DFT results

MS-PBEl gives the Mn-Pd-Al compound Mn2PdAl3 (P4/mmm) (collinear AFM, moments changing sign from one (110) plane to the next) a D(E) averaged from about 0.4 eV below to about 0.4 eV above E_F of 0.564 states/eV per atom and a maximum atom-resolved spin moment of 2.662 μ_B.

PET-OMAD-S (machine-learned potential) predicts that In2Ga2BN5 (R3m) has a cell volume per atom of 11.9 Å³/atom.

r2SCAN predicts that Ca4Bi2O (calcium bismuth oxide) (I4/mmm) ((100)-plane biaxial strain: +3%) has a computed lowest direct bandgap of 1.291 eV.

SevenNet-0 (machine-learned potential) gives LiNaBi2Ti4O12 (Amm2) (remark: without LO-TO splitting) an ω_max(Γ) of 822 1/cm.

MACE-MPA-0 (machine-learned potential) gives Hf3ZrN2Te2 (P3m1) a Voigt–Reuss–Hill shear modulus of 74.26 GPa, an E_Hill of 193.1 GPa, an elastic constant C11 of 226.3 GPa, an elastic constant C12 of 102.1 GPa, an elastic constant C13 of 131.1 GPa and an elastic constant C33 of 293.1 GPa.

B1WC predicts that Cs2LiYI6 (cesium lithium yttrium iodide) (Fm-3m) (-1% strain applied along the [110] axis) has a cell volume per atom of 40.8 Å³/atom.

HISS gives LiFeBr2I2 (C2) a magnetic moment of 0.00 μB/atom.

PBEsol predicts that Rb5AgO2Te (P4/mmm) has a ΔH_f of -0.98 eV atom⁻¹.

r2SCAN gives the V-Fe-Co-Ag compound VFeCoAg (Pmmm) (remark: doubtful: it relaxed to a cell whose proportions differ from the given one's by over 8%) a cell volume per atom of 13.6 Å³/atom.

GFN1-xTB (tight binding) predicts that GeSi7 (Cm) ((010)-plane biaxial strain: -1.6%) (remark: doubtful: the gap is so narrow that the bands may be inverted) has a direction-averaged hole mass m_h (harmonic mean) of 0.301 mₑ.

r2SCAN gives the Hf-Zr-In compound HfZr6In (Cmmm) (Cmmm ordered phase) a D(E) averaged from about 0.4 eV below to about 0.4 eV above E_F of 1.135 states/eV per atom and an E − E(P4/mmm ordering) of 10.97 meV atom⁻¹.

r2SCAN gives CeIrAl4Si2 (cerium iridium aluminum silicide) (P4/mmm) an electron spin polarization in an energy window around E_F of 59.18 % and a maximum atom-resolved spin moment of 0.883 μ_B. Measurements on CeIrAl4Si2 (P4/mmm) find an ordered moment of 1.41 μB (tetragonal KCu4S3 type, for Ce, 3.2 K, neutron powder diffraction).

r2SCAN predicts that WTiIr2O8 (tungsten titanium iridium oxide) (Cmm2) ((100)-plane biaxial strain: -1%) has a computed band gap E_g of 0.76 eV.

r2SCAN+rVV10 gives Nb2WReTe8 (Pmm2) a compression modulus of 39 GPa.

PBEsol predicts that Sc2NiGaO6 (scandium nickel gallium oxide) (R3) has a magnetic moment of 0.10 μB/atom.

PET-OMat-S (machine-learned potential) gives a sheet of SnGeS3 (+3% in-plane biaxial strain) a strain energy of 5.855 meV atom⁻¹ and a mean normal membrane stress (tension positive) of 0.790 N/m.